Calculated properties

| Crystal | Space group | System | Theory | Remark | Result | observed |
|---|---|---|---|---|---|---|
| InAl2Se2S | - | sheet | PBE+D3(BJ) | doubtful | ionization potential (IP) 5.72 eV | - |
| Si4Ge3Sn | R3m | - | HSE06@PBE | - | computed max. energy gap near E$_{F}$ 0.705 eV; computed gap between the highest occupied and lowest unoccupied levels 0.705 eV | - |
| YScO$_{3}$ | Cm, No. 8 | - | r2SCAN+D3(BJ) | - | effective mass of electrons 2.52 m_0 | - |
| 2H-WS2 | P63/mmc | - | DFT-PBEsol | - | computed bandgap 0.95 eV | band gap 1.3 eV (approximate) |
| MoSiC$_{2}$ | P6$_{3}$mc, No. 186 | - | PET-MAD-S 1.6 (machine-learned potential) | - | elastic modulus C$_{44}$ 73.19 GPa | - |
| Sn$_{2}$HfGeO$_{8}$ | Immm, No. 71 | - | DFT-PBE | - | effective mass of electrons 0.26 m_0 | - |
| Ti2CO | R-3m | (10-10) surface, 3.5 Å film | DFT-PBE | doubtful: it includes the strain energy of another functional's geometry | surface energy per unit area 2.49 J/m2 | - |
| MoWCr$_{2}$N$_{4}$ | P3m1, No. 156 | - | rev-vdW-DF2 | - | density of states N(E) averaged over approximately E$_{F}$ ± 0.4 eV 0.587 states/eV per atom | - |
| BiCuSeO | P4/nmm | (100) surface, 7.8 Å film | DFT-r2SCAN | - | computed direct gap E$_{g}$,dir 0.754 eV | - |
| Ga$_{2}$Al$_{4}$ZnAgHf$_{4}$ | P$\bar{1}$, No. 2 | - | DFT-PBE | - | formation energy per atom -0.38 eV atom⁻¹ | - |
| hcp magnesium | - | - | LDA (VWN) | doubtful | mean Fermi speed 9.387 10⁵ m/s | - |
| ZrOs2 | P63/mmc | (10-10) surface, 4.5 Å film | PET-OMat-S (machine-learned potential) | - | surface energy per unit area 2.53 J/m2 | - |
| indium monotelluride (InTe) | R3m, No. 160 | 2D sheet, 3 layers | DFT-PBE | doubtful | conduction band minimum below the vacuum level 4.10 eV | - |
| CuTi | P$\bar{6}$m2, No. 187 | (11$\bar{2}$0) slab, 8.1 Å film | EAM (force field) | - | surface energy per unit area 1.66 J/m2 | - |
| wurtzite SiGe | P6$_{3}$mc, No. 186 | - | GFN1-xTB (tight binding) | - | computed max. energy gap near E$_{F}$ 0.459 eV; computed gap between the highest occupied and lowest unoccupied levels 0.459 eV | Si0.5Ge0.5 (alloy, amorphous): optical gap 1.45 eV (film, hydrogenated a-Si,Ge:H, about 50 at.% Ge, glow discharge, Tauc plot) |
| WTiO$_{4}$ | P$\bar{4}$2$_{1}$m, No. 113 | (100) slab, 9.6 Å film | DFT-PBEsol | - | work function φ 5.14 eV | - |
| Ge$_{7}$Si | Pmn2$_{1}$, No. 31 | neutral germanium vacancy (VGe) (site 2 of 7), 32-atom cell | DFT-PBEsol | - | computed gap between the highest occupied and lowest unoccupied levels 0.000 eV | - |
| ZrGeSi | F222, No. 22 | - | PET-OMat-S (machine-learned potential) | - | average volume per atom 17.6 Å3/atom | - |
| Al$_{2}$GaAs$_{3}$ | P3m1, No. 156 | (11$\bar{2}$0) slab, 8.0 Å film | DFT-PBEsol | - | computed bandgap 1.01 eV | - |
| calcium chloride (CaCl$_{2}$) | Fm$\bar{3}$m, No. 225 | tellurium incorporated on the chlorine sublattice (TeCl), 1 in 32 | DFT-r2SCAN | - | computed max. energy gap near E$_{F}$ 3.646 eV; computed gap between the highest occupied and lowest unoccupied levels 0.000 eV | undoped CaCl2 (Pnnm): band gap 10.5 eV (single crystal, XPS and quantum yield) |
| SmRbS$_{2}$ | R$\bar{3}$m, No. 166 | (11$\bar{2}$0) slab, 6.2 Å film | DFT-PBEsol | - | magnetic moment 1.25 μB per atom | - |
| cubic diamond (carbon) | - | neutral fluorine interstitial ($\mathrm{F_{i}}$), 54-atom cell | DFT-r2SCAN | - | computed max. energy gap near E$_{F}$ 3.456 eV; computed gap between the highest occupied and lowest unoccupied levels 0.000 eV | undoped C (diamond, Fd-3m): band gap 5.47 eV |
| Ge$_{2}$Bi$_{2}$Se$_{5}$ | P$\bar{3}$m1, No. 164 | 2D sheet, 1 layer | r2SCAN+rVV10 | - | cleaving energy 0.29 J/m2 | - |
| beta-manganese dioxide | P4$_{2}$/mnm, No. 136 | tin incorporated on the manganese sublattice (SnMn), 1 in 8 | DFT-PBE | - | density of states N(E) averaged over approximately E$_{F}$ ± 0.4 eV 0.180 states/eV per atom; spin polarisation of the electronic states near the Fermi level 7.78 %; net magnetic moment of the simulation cell (spin only) 2.91 Bohr magnetons; largest local spin magnetic moment μ$_{spin}$ 2.563 Bohr magnetons | - |